Simulation summary

O$_4$SiTi in No. 65, fluorine on the oxygen site (next to 1 Si and 2 Ti), 6.25% F-doped by DFT-PBEsol -> unit-cell edge length a 6.340 Å, lattice constant b 6.289 Å, c-axis lattice parameter 2.767 Å, ⟨d$_{NN}$⟩ (dopant site, 3-fold coordination) 2.038 Å, per-atom volume change ΔV/V$_0$ 0.950 %
Cs5RbCl6 in P-3m1, O substituting for Cl (site 3 of 3), 1 in 18 by DFT-PBEsol -> unit-cell edge length a 4.813 Å, c-axis lattice parameter 23.48 Å, ⟨d$_{NN}$⟩ (dopant site, 6-fold coordination) 3.201 Å, per-atom volume change ΔV/V$_0$ -1.836 %
MgSe$_2$Zn in No. 166, bromine on the selenium site, sublattice concentration 1/26 by DFT-r2SCAN -> unit-cell edge length a 3.827 Å, c-axis lattice parameter 18.76 Å, ⟨d$_{NN}$⟩ (dopant site, 6-fold coordination) 2.891 Å, per-atom volume change ΔV/V$_0$ 0.774 %
AlAsGa$_4$P$_4$ in No. 160 by DFT-PBEsol -> unit-cell edge length a 3.881 Å, c-axis lattice parameter 47.52 Å, theoretical density 4.057 g/cc, average nearest-neighbor distance ⟨d$_{NN}$⟩ 2.365 Å, separation of the closest pair of atoms 2.355 Å
α-CdSO4 in Pmn21, Ag substituting for Cd, 1 in 4 by DFT-PBE -> unit-cell edge length a 6.589 Å, lattice constant b 4.874 Å, c-axis lattice parameter 4.899 Å, ⟨d$_{NN}$⟩ (dopant site, 6-fold coordination) 2.425 Å, per-atom volume change ΔV/V$_0$ 0.304 %
ε-InSe in No. 187 by PBE+D3(BJ) -> unit-cell edge length a 4.024 Å, c-axis lattice parameter 16.56 Å; vs measured: a = 4.005, c = 16.64 Å (X-ray diffraction)
GeLi$_2$S$_4$Sr in No. 121, chlorine on the sulfur site, +0.8% equibiaxial strain parallel to (001), Cl doping level 6.25% by DFT (LDA) -> unit-cell edge length a 6.505 Å, c-axis lattice parameter 7.547 Å, ⟨d$_{NN}$⟩ (dopant site, 3-fold coordination) 2.509 Å, per-atom volume change ΔV/V$_0$ 0.451 %
zinc-blende GaP by DFT-PBEsol -> unit-cell edge length a 5.437 Å, theoretical density 4.160 g/cc, average nearest-neighbor distance ⟨d$_{NN}$⟩ 2.354 Å, mean separation ⟨d⟩ between gallium and its 4 closest neighbors 2.354 Å; vs measured: a = 5.45 Å (zincblende, table headed low temperature), density = 4.1297 g/cm³ (single crystal, 300 K)